Calculated properties

In2GaAlN4 (space group I-4) (+1.5% (001) biaxial strain) was studied in GGA-PBEsol (remark: doubtful), where its average electronic part of the relative permittivity equals 7.010 and its n_avg (long-wavelength limit, mean over directions) equals 2.648.
Within GGA-PBEsol, NaLiNb2O6 (space group R3) ([0001] axis strained uniaxially by -2%) is found to have a mean atomic volume of 11.2 A^3/atom.
Within PET-OMat-S (machine-learned potential), delafossite CuInO2 (space group R-3m) (-1% biaxial strain in the (10-10) plane) is found to have an energy difference ΔE with respect to the unstrained lattice of 2.234 meV per atom and an average in-plane stress (tensile positive) of -2.549 GPa.
InAlAsSb (space group Pmm2) was studied in DFT-LDA, where its theoretical bandgap equals 0.26 eV.
Within DFT-LDA, BaCu3O4 (space group Cmmm) (+3% (001) biaxial strain) is found to have a lattice parameter a of 5.582 Å, a lattice parameter b of 11.17 Å, a lattice parameter c of 3.724 Å, a ρ of 5.604 g/cm^3, an avg. NN distance r_NN of 2.029 Å and a shortest center-to-vertex distance in the O coordination polyhedron of 1.909 Å. In the lab, BaCu3O4 (Cmmm) shows a = 5.54, b = 10.97, c = 3.94 Å (diffraction, on the paper's own axes).
Ag5CuSn2 (space group Immm) was studied in GGA-PBE, where its density of states within about 0.2 eV of the Fermi energy equals 0.326 states/eV per atom.
Ca2Nb3Co8Ni6 (space group R-3m) was studied in GGA-PBE, where its largest single-site spin moment (m_max) equals 1.260 Bohr magnetons.
ordered W0.5Mo0.5Te2 (space group P-6m2) was studied in rev-vdW-DF2, where its lattice parameter a equals 3.535 Å, its lattice parameter c equals 14.09 Å, its ρ equals 8.604 g/cm^3 and its avg. NN distance r_NN equals 2.734 Å.
ordered Pd2Ge0.75Si0.25 (space group Pmm2) was studied in revTPSS (remark: doubtful: it includes the strain energy of another functional's geometry), where its E_f equals -0.51 eV per atom.
Within MACE-MPA-0 (machine-learned potential), TiTaSi4 (space group C2/m) (-0.5% biaxial strain in the (001) plane) is found to have a mean atomic volume of 14.4 A^3/atom.
Within GW (G0W0@PBE), cubic perovskite CaHfO3 (space group Pm-3m) (at 1.5 GPa) is found to have a theoretical direct band gap of 5.632 eV.
Within MACE-MPA-0 (machine-learned potential), Ge2ScSbTe5 (space group Cm) is found to have a mean atomic volume of 31.3 A^3/atom.